DFT results

According to r2SCAN+rVV10, the (11-20) surface of O8Sn7Zn in R3 has a surface energy of 0.47 J/m2.

At the r2SCAN+rVV10 level, Al4Bi2O9 in Pbam shows an energy of formation of -2.71 eV/atom.

According to PBEsol+U, MnO12V5 in C2/m (remark: without LO-TO splitting) has a top optical phonon of 945 cm-1.

According to r2SCAN, rock-salt silicon carbide in Fm-3m has a calculated band gap of 0.00 eV. In the lab, SiC (4H, P63mc) shows a band gap of 3.2 eV (scanning tunnelling spectroscopy).

According to AMSET without the carriers' screening of phonons (r2SCAN's bands fitted to HSE06's, with spin-orbit coupling), AuCd2GaTe4 in I-4 (temperature: 600, bands: hse06, carriers: holes, doping: 19) has a mobility of holes at 600 K by AMSET of 39 cm²/(V s), a mobility of holes at 600 K by AMSET along the second-best axis of 38 cm²/(V s), a share of polar phonons in the pure crystal's scattering of holes at 600 K of 94 %, a rate at which polar phonons scatter holes in the pure crystal at 600 K of 82.0 per ps, a mobility with 10¹⁹ holes per cm³ at 600 K by AMSET of 34 cm²/(V s) and a conductivity with 10¹⁹ holes per cm³ at 600 K by AMSET of 55 S/cm.

According to r2SCAN, Pt2TiO6 in Pbcn (temperature: 300, grain: 50) has a lattice thermal conductivity along c at 300 K by the Boltzmann equation in r2SCAN of 29.96 W/(m K) and a share of the lattice thermal conductivity in r2SCAN at 300 K that is left in grains of 50 nm of 33 %.

At the r2SCAN level, BaCaO12Sn2Te2 in P-3 shows a volume of 14.6 Å³/atom.

According to r2SCAN with the gap of HSE06, with independent particles, Ag2MgTe2 in R-3m has a film's extinction coefficient k at 193 nm of 2.41 and a film's refractive index n at 193 nm of 1.73.

At the r2SCAN level, AuSi3Sr2 in Fmmm shows an energy of formation of -0.69 eV/atom.

At the HSE06 level, indium monosulfide in Pnnm shows a calculated least direct gap of 2.65 eV, a density of 4.77 g/cm³ and an energy above competing phases of 18 meV/atom. Experimentally, it has a smallest direct gap of 2.58 eV (orthorhombic, single crystal, 10 K, optical absorption) and a density of 5.18 g/cm³.

According to r2SCAN, Li4N2O in Imm2 has an energy above competing phases of 57 meV/atom and a states at Fermi level of 0.08 per eV per atom.

According to r2SCAN, CuRbS2 in Cmcm has a calculated band gap of 1.02 eV.

According to r2SCAN+rVV10, InAlP2 in Pmn21 has a volume of 22.8 Å³/atom.

At the r2SCAN+rVV10 level, K2O3Sn2 in R32 shows a calculated band gap of 1.25 eV.

At the r2SCAN level, AsCuLi2 in F-43m (carriers: holes, per-atom: 0.1) shows a superconducting temperature with 0.1 holes per atom in r2SCAN of 0.0 K, a superconducting temperature by anisotropic theory with 0.1 holes per atom in r2SCAN of 0.0 K, an electron-phonon coupling λ with 0.1 holes per atom in r2SCAN of 0.22 and a logarithmic mean energy of the phonons that couple with 0.1 holes per atom in r2SCAN of 18.2 meV.

At the r2SCAN level, Ta2CuC in R-3m shows a net moment of 0.00 μB/atom.